ZnAl2GeO6 (R3) (on the lattice of ZnAl2SnO6) was studied in G0W0+BSE, where its 589 nm refractive index with excitonic contributions included equals 1.914.

NaHF2 (R-3m) was studied in r2SCAN+D4, where its atomic volume equals 11.5 Å^3/atom. In the lab, NaHF2 (R-3m) shows a volume of 11.98 Å³/atom (diffraction).

Within GGA-PBEsol, LiNbTe2 (P63/mmc) is found to have a θD from elastic constants of 273.6 K.

Cd2Mg2S3Te (R3m) was studied in GGA-PBEsol, where its bulk modulus equals 52 GPa.